1. CoFe2Ge (No. 216): r2SCAN meta-GGA largest atomic moment 2.84 μB, magnetisation 1.49 T, size of the spin polarisation at Fermi level 40 %, lead of parallel spins over the best other order 100 meV per magnetic atom; vs experiment: saturation moment per atom = 1.35 μB (polycrystal, 5 K, SQUID magnetometry at 5 T)
2. La4MgMo2O12 (R-3): HSE06 hybrid DFT largest atomic moment 0.50 μB, magnetisation 0.00 T, lead of parallel spins over the best other order -7 meV per magnetic atom
3. copper metavanadate (No. 2): r2SCAN+U (remark: the magnetic order is undecided) largest atomic moment 0.65 μB, magnetisation 0.00 T, lead of parallel spins over the best other order 0.0 meV per magnetic atom; vs experiment: ordered moment = 0.7 μB (triclinic, for Cu, 0 K, powder neutron diffraction with NMR extrapolation)
4. gupeiite (triiron silicide): OFR2 largest atomic moment 2.53 μB, magnetisation 1.36 T, size of the spin polarisation at Fermi level 11 %, lead of parallel spins over the best other order 43 meV per magnetic atom; vs experiment: ordered moment = 1.35 μB (DO3 ordered, for Fe, polarized neutron diffraction), saturation magnetisation = 1.24 T
5. Ni6O7 (No. 2): r2SCAN meta-GGA (remark: the magnetic order is undecided) largest atomic moment 1.58 μB, magnetisation 0.00 T, lead of parallel spins over the best other order -93 meV per magnetic atom
6. BiNiO(AsO4) (P-1): r2SCAN+U largest atomic moment 1.71 μB, magnetisation 0.00 T, lead of parallel spins over the best other order -4 meV per magnetic atom
7. Mn3W2Si (No. 194): r2SCAN meta-GGA largest atomic moment 1.90 μB, magnetisation 0.00 T, size of the spin polarisation at Fermi level 0.00 %, lead of parallel spins over the best other order -23 meV per magnetic atom
8. VAlO3 (No. 2): r2SCAN+U largest atomic moment 1.49 μB, magnetisation 0.00 T, lead of parallel spins over the best other order -25 meV per magnetic atom
9. Ba3FeSbO7 (Cmcm): r2SCAN+U largest atomic moment 3.92 μB, magnetisation 0.00 T, lead of parallel spins over the best other order -28 meV per magnetic atom
10. PuMgO4 (No. 65): r2SCAN meta-GGA largest atomic moment 1.95 μB, magnetisation 0.00 T, lead of parallel spins over the best other order -3 meV per magnetic atom
11. hexagonal Laves phase Co2Mg: r2SCAN meta-GGA largest atomic moment 1.87 μB, magnetisation 0.94 T, size of the spin polarisation at Fermi level 61 %, lead of parallel spins over the best other order 67 meV per magnetic atom
12. GdAg2In (Fm-3m): r2SCAN meta-GGA largest atomic moment 7.13 μB, magnetisation 0.00 T, size of the spin polarisation at Fermi level 0.00 %, lead of parallel spins over the best other order -14 meV per magnetic atom
13. Co19Zr5P12 (No. 189): r2SCAN meta-GGA largest atomic moment 1.52 μB, magnetisation 0.33 T, size of the spin polarisation at Fermi level 46 %, lead of parallel spins over the best other order 16 meV per magnetic atom
14. MnCd2Te3 (No. 119): r2SCAN meta-GGA largest atomic moment 4.38 μB, magnetisation 0.00 T, lead of parallel spins over the best other order -47 meV per magnetic atom
15. MnNbGe (No. 189): r2SCAN meta-GGA largest atomic moment 3.29 μB, magnetisation 0.00 T, size of the spin polarisation at Fermi level 0.00 %, lead of parallel spins over the best other order -37.2 meV per magnetic atom
16. tetracalcium aluminoferrite (No. 46): r2SCAN meta-GGA largest atomic moment 3.76 μB, magnetisation 0.00 T, lead of parallel spins over the best other order -224 meV per magnetic atom
17. Al2CuS4 (No. 227): r2SCAN meta-GGA (remark: the magnetic order is undecided) largest atomic moment 0.15 μB, magnetisation 0.00 T, size of the spin polarisation at Fermi level 0.00 %, lead of parallel spins over the best other order -1 meV per magnetic atom
18. V25O32 (No. 1): r2SCAN+U largest atomic moment 2.12 μB, magnetisation 0.00 T, lead of parallel spins over the best other order -125 meV per magnetic atom
19. AlGa2Fe6 (No. 12): r2SCAN meta-GGA largest atomic moment 2.73 μB, magnetisation 1.58 T, size of the spin polarisation at Fermi level 10 %, lead of parallel spins over the best other order 66 meV per magnetic atom
20. FeNb4P (No. 125): r2SCAN meta-GGA largest atomic moment 1.66 μB, magnetisation 0.00 T, size of the spin polarisation at Fermi level 0.00 %, lead of parallel spins over the best other order -43 meV per magnetic atom
21. AgFe2InTe4 (I-42m): r2SCAN+rVV10 largest atomic moment 3.28 μB, magnetisation 0.00 T, lead of parallel spins over the best other order -116 meV per magnetic atom
22. Pt5Ni4 (No. 12): r2SCAN meta-GGA largest atomic moment 0.99 μB, magnetisation 0.54 T, size of the spin polarisation at Fermi level 70 %, lead of parallel spins over the best other order 52.6 meV per magnetic atom
23. CrCuTeO6 (No. 34): r2SCAN meta-GGA largest atomic moment 2.15 μB, magnetisation 0.13 T, lead of parallel spins over the best other order -93 meV per magnetic atom
24. NiCo3DyC (No. 191): r2SCAN meta-GGA (remark: 4f moments left out; the magnetic order is undecided) largest atomic moment 0.61 μB, magnetisation 0.33 T, size of the spin polarisation at Fermi level 55 %, lead of parallel spins over the best other order 3 meV per magnetic atom
25. Pd2Ni (No. 139): r2SCAN meta-GGA largest atomic moment 1.08 μB, magnetisation 0.46 T, size of the spin polarisation at Fermi level 73 %, lead of parallel spins over the best other order 27.1 meV per magnetic atom
26. GaFe8Ta3 (No. 156): r2SCAN meta-GGA largest atomic moment 2.46 μB, magnetisation 1.16 T, size of the spin polarisation at Fermi level 10 %, lead of parallel spins over the best other order 10 meV per magnetic atom
27. MnHfGe (No. 189): r2SCAN meta-GGA largest atomic moment 3.35 μB, magnetisation 0.66 T, size of the spin polarisation at Fermi level 2 %, lead of parallel spins over the best other order 84 meV per magnetic atom
28. Ni3Fe5 (No. 123): r2SCAN meta-GGA largest atomic moment 2.95 μB, magnetisation 2.06 T, size of the spin polarisation at Fermi level 58 %, lead of parallel spins over the best other order 29 meV per magnetic atom; vs experiment: Fe0.625Ni0.375 (alloy): saturation moment per atom = 1.914 μB (2 K, mean moment, mainly fcc)
29. Mn3Li2F8 (No. 2): r2SCAN+U largest atomic moment 4.22 μB, magnetisation 0.38 T, lead of parallel spins over the best other order -14 meV per magnetic atom
30. AlMnB (No. 12): r2SCAN meta-GGA largest atomic moment 0.84 μB, magnetisation 0.00 T, size of the spin polarisation at Fermi level 0.00 %, lead of parallel spins over the best other order -73 meV per magnetic atom
31. Re2VO9 (No. 36): r2SCAN+rVV10 largest atomic moment 0.62 μB, magnetisation 0.00 T, lead of parallel spins over the best other order -12 meV per magnetic atom
32. MnC4N4H20Te2 (C2/c): r2SCAN+rVV10 largest atomic moment 4.23 μB, magnetisation 0.00 T, lead of parallel spins over the best other order -3 meV per magnetic atom